Crystal	Space group	System	Functional	Volume [Å³ per atom]	experiment
BeAl2SiN4	No. 121	-	r2SCAN	9.4	-
CaZn2As2	No. 164	-	r2SCAN	20.8	volume 21.03 Å³/atom (diffraction)
HfMoSi	No. 62	-	r2SCAN	16.4	-
Hg3BeS4	No. 121	-	r2SCAN	22.4	-
V2Au4C	No. 164	non-spin-polarized	r2SCAN	14.7	-
Cu2ZnIn2S5	I-42d	-	r²SCAN+rVV10	20.6	-
Hf5GaSn3	P63/mcm	-	r2SCAN	20.6	-
CrO2	Pnma	-	r²SCANh	10.3	CrO2 (P42/mnm): volume 9.50 Å³/atom (diffraction)
Sr16Ge15NbO48	No. 225	-	HSE06	11.2	-
La5In3	No. 140	-	r²SCAN+rVV10	32.5	-
Al2VO5	No. 63	-	r²SCAN+U+rVV10	10.0	-
Ca2PbO4 (dicalcium lead tetraoxide)	No. 55	-	r²SCAN+rVV10	13.7	volume 13.73 Å³/atom (diffraction)
V2ReC	No. 63	-	r2SCAN	11.6	-
MoSi31	No. 8	-	r2SCAN	20.3	-
Cu16Mg7MnSn8Te32	I-42m	-	r²SCAN+rVV10	29.4	-
Ba2Nb2O7	No. 2	non-spin-polarized	r2SCAN	19.3	-